First-principles data

[PBEsol] MgSc2SnSi (Pmc21): volume per atom = 20.4 Å^3/atom
[HSE06] Ni2Pd3Fe (P2/m) (remark: doubtful: it relaxed to a cell whose proportions differ from the given one's by over 8%): volume per atom = 13.7 Å^3/atom
[MACE-MPA-0 (machine-learned potential)] InZnPd2 (Fm-3m): volume per atom = 16.3 Å^3/atom
[rev-vdW-DF2] Hf2VS4Te2 (C2/m): volume per atom = 24.3 Å^3/atom
[r2SCAN] AgCuMgGeO4 (I-4): volume per atom = 12.7 Å^3/atom
[r2SCAN] TaZr2Ge2 (P4/mbm): volume per atom = 18.4 Å^3/atom
[r2SCAN] TiNi2Pd (P4/mmm): volume per atom = 12.6 Å^3/atom
[rVV10] Ga2Te4Se (C2/m): volume per atom = 31.5 Å^3/atom
[PET-OMat-S (machine-learned potential)] Ni5As (C2/m): volume per atom = 11.3 Å^3/atom
[r2SCAN] Ta3Sc2C4 (C2/m): volume per atom = 12.8 Å^3/atom
[PBEsol] Au4TiHf3 (Fmm2): volume per atom = 18.3 Å^3/atom
[PBEsol] MnPbZn2O6 (R3): volume per atom = 10.9 Å^3/atom
[r2SCAN] Al3CuNiPdZr3 (P-6): volume per atom = 16.7 Å^3/atom
[r2SCAN] BiNa3O4 (P2/c): volume per atom = 12.9 Å^3/atom; vs experiment: volume 13.08 Å³/atom (diffraction)
[PBEsol] Ni8Pd6PtFe (Cmmm): volume per atom = 12.4 Å^3/atom
[PET-OMat-S (machine-learned potential)] WGe2 (Pnma): volume per atom = 16.2 Å^3/atom